Simulation summary

Formula, Space group, observed, Theory, Remark, Enthalpy of formation [eV/atom]
Ga₂PAs, Pm, -, PBEsol, -, -0.36
tetra-auricupride (AuCu), -, "formation enthalpy = -18 kJ/mol (at 320 K, by liquid tin solution calorimetry)", PBEsol, -, -0.06
Ag₃Cd₃Sn₂, Pmm2, -, rSCAN, doubtful: it includes the strain energy of another functional's geometry, 0.08
TiS2, P-3m1, "formation enthalpy = -407 kJ/mol, or -1.406 eV/atom (powder, thermochemical tables of Kubaschewski et al.)", r2SCAN, doubtful: it includes the strain energy of another functional's geometry, -1.48
Cu6In3Sc2GaO12, P-31m, -, MACE-MPA-0 (machine-learned potential), -, -1.70
GaAlO₃, R3c, -, LDA, -, -2.76
Al₂InGaSe₄, I222, -, PET-OMat-S (machine-learned potential), -, -0.47
MgTa2O6, P42/mnm, -, MS2, doubtful: it includes the strain energy of another functional's geometry, -2.99